## ScBO3 in R32, temperature: 300
r2SCAN results
r2SCAN Boltzmann-transport lattice thermal conductivity κ$_l$ along the best-conducting direction at 300 K: 12.12 W/(m K)
r2SCAN-BTE orientationally averaged lattice thermal conductivity at 300 K in the isotopically pure limit: 11.90 W/(m K)
four-phonon contribution to the total scattering rate of heat-carrying phonons at 300 K (BTE, r2SCAN): 4.0 %
Λ$_{50}$ at 300 K (phonon BTE, r2SCAN): 42.2 nm
aa component of the lattice thermal conductivity tensor at 300 K (BTE with r2SCAN force constants): 11.64 W/(m K)
r2SCAN lattice thermal conductivity κ$_L$ in the b direction at 300 K from the phonon Boltzmann equation: 11.64 W/(m K)
lab value: ScBO3 (R-3c): thermal conductivity = 23 W/(m K) (along c, 300 K, absolute steady-state longitudinal heat flow)

## SrLaSe$_2$ in P4/mmm
r2SCAN+rVV10 results
theoretical E$_{gap}$: 0.00 eV

## Li3Ag5Si4P8 in P2
DD-r2SCANH with spin-orbit coupling results
DD-r²SCANH E$_g$(min. direct) − E$_g$(fundamental): 0.00 eV

## Be$_6$GeO$_8$ in P$\bar{4}$2m, temperature: 300
Boltzmann equation in PET-MAD, on a structure that the potential relaxed and DFT didn't results
ratio of coherences' conductivity κ$_C$ to total lattice thermal conductivity at 300 K (Boltzmann equation, machine-learned force field): 0.81 %
MLIP-BTE ratio of four-phonon to total scattering for heat-conducting modes at T = 300 K: 1.9 %
cutoff MFP giving half of the total lattice thermal conductivity at 300 K by the BTE with a machine-learned force field: 107.2 nm
lattice thermal conductivity along the a axis at 300 K from the Boltzmann transport equation with a machine learning interatomic potential: 70.80 W/(m K)
κ$_{ph}$,b (300 K, MLIP + BTE): 70.80 W/(m K)
c-axis lattice thermal conductivity at 300 K from the Boltzmann transport equation with a machine-learned potential: 51.71 W/(m K)

## Ni$_4$GaGe$_3$ in Pmc2$_1$
r2SCAN results
net magnetic moment μ: 0.00 μ_B/atom

## Ra$_3$SiO in Pnma
r2SCAN results
volume: 34.2 A^3/atom

## yttrium fluoroselenide (YSeF) in P4/nmm, temperature: 300
Boltzmann equation in PET-MAD, on a structure that the potential relaxed and DFT didn't results
ratio of coherences' conductivity κ$_C$ to total lattice thermal conductivity at 300 K (Boltzmann equation, machine-learned force field): 6.73 %
MLIP-BTE ratio of four-phonon to total scattering for heat-conducting modes at T = 300 K: 6.9 %
cutoff MFP giving half of the total lattice thermal conductivity at 300 K by the BTE with a machine-learned force field: 7.6 nm
lattice thermal conductivity along the a axis at 300 K from the Boltzmann transport equation with a machine learning interatomic potential: 4.36 W/(m K)
κ$_{ph}$,b (300 K, MLIP + BTE): 4.36 W/(m K)
c-axis lattice thermal conductivity at 300 K from the Boltzmann transport equation with a machine-learned potential: 2.59 W/(m K)

## CuFeO(PO$_4$) in Pnma, gap: own, wavelength: 589, thickness: 30
r2SCAN+U with independent particles and r2SCAN+U's gap, at long wavelengths results
independent-particle refractive index in the long-wavelength limit: 2.13
long-wavelength birefringence in the independent-particle approximation: 0.074

## Sc$_3$Hf$_6$Ir$_6$PdPt$_2$Bi$_3$Sb$_6$ in Imm2
r2SCAN with the gap of HSE06, with independent particles results
extinction coefficient k of the film at 365 nm: 2.29
thin-film refractive index (n) at λ = 365 nm: 4.10

## TiRu2O6 in P21/c
r2SCAN results
volume: 10.5 A^3/atom

## MgCdSi$_2$As$_4$ in I$\bar{4}$
Boltzmann equation in the hybrid HSE06 results
κ$_C$/(κ$_P$ + κ$_C$) at 300 K (phonon BTE, HSE06): 0.68 %
ratio of the largest to the smallest principal lattice thermal conductivity at 300 K calculated with the HSE06 hybrid functional: 1.1
HSE06 lattice thermal conductivity along the least conductive direction at 300 K: 9.70 W/(m K)
mode-averaged phonon linewidth normalized by frequency at 300 K with the HSE06 hybrid functional: 0.7 %
HSE06-BTE ⟨κ$_l$⟩ at 300 K: 10.54 W/(m K)

## CsNiPb$_4$ in I4/mcm
r2SCAN results
net magnetic moment μ: 0.00 μ_B/atom

## Fe3Ag3Au2 in P4/mmm
r2SCAN results
remark: the magnetic order is undecided
largest site-resolved magnetic moment: 3.10 μB
μ$_{0M}$: 0.00 T
absolute DOS spin polarization at E$_F$: 0.00 %
energetic preference for ferromagnetism over the lowest-lying alternative ordering: -3 meV per magnetic atom

## InAlP$_2$ in Pmn2$_1$, bands: hse06, direction: fastest, kelvin: 300, field: 100, length: 50
ensemble Monte Carlo (on r2SCAN's valleys corrected by HSE06) results
peak drift velocity v$_p$ of electrons: 1.29 10⁷ cm/s
E-field to attain 90% of max. electron velocity: 37 kV/cm
drop in electron drift velocity from its peak to its value at twice the peak field: 11 %
electron drift velocity at 100 kV/cm: 1.21 10⁷ cm/s
electron ⟨E⟩ at 100 kV/cm: 0.233 eV
transient electron drift velocity averaged over the initial 50 nm at 100 kV/cm: 1.56 10⁷ cm/s

## EuPdIn$_2$ in Cmcm
r2SCAN results
theoretical E$_{gap}$: 0.00 eV

## Ga$_4$Bi$_3$Sb in I$\bar{4}$2m
r2SCAN+rVV10 results
ΔE$_f$: -0.04 eV atom⁻¹

## TiAuAl in F$\bar{4}$3m, carriers: holes
a model fitted to full electron-phonon transport (PBEsol, on bands fitted to HSE06's, with spin-orbit coupling) results
optimal orientation-averaged p-type S²σ from a model fitted to full e-ph matrix elements: 29 μW/(cm K²)

## Rb$_2$HgGe in Cmcm
r2SCAN results
density: 4.96 g cm⁻³
formation energy with respect to competing phases: 30 meV/atom
cohesive energy per atom: 1.69 eV atom⁻¹

## double perovskite Ca2FeWO6 in P21/c
r2SCAN+U results
theoretical minimum direct band gap: 1.87 eV

## zirconium silicon selenide (ZrSiSe) in P4/nmm
r2SCAN results
hyperbolic bandwidth: 0.13 eV
chroma in the L*a*b* color space: 2
lightness in CIE L*a*b* colour space: 71
CIELAB a*: -1
b* value: 1
smallest eigenvalue of the plasma frequency tensor: 1.29 eV

## BeB10C4 in C2
MPB, on r2SCAN+rVV10 with the gap of HSE06 results
remark: the shortest wavelength that was tried
min. wavelength for anomalous dispersion (negative β$_2$) in a waveguide: 649 nm

## ZnGa2SiAs4 in I-42m
HSE06 results
theoretical minimum direct band gap: 1.68 eV

## AgCuSb2Se4 in C2/c
r2SCAN results
bulk modulus B$_0$: 28 GPa

## KVCl$_6$ in I$\bar{4}$
a fit to the RPA's screening (on r2SCAN's bands) results
screening parameter: 1.19 Å⁻¹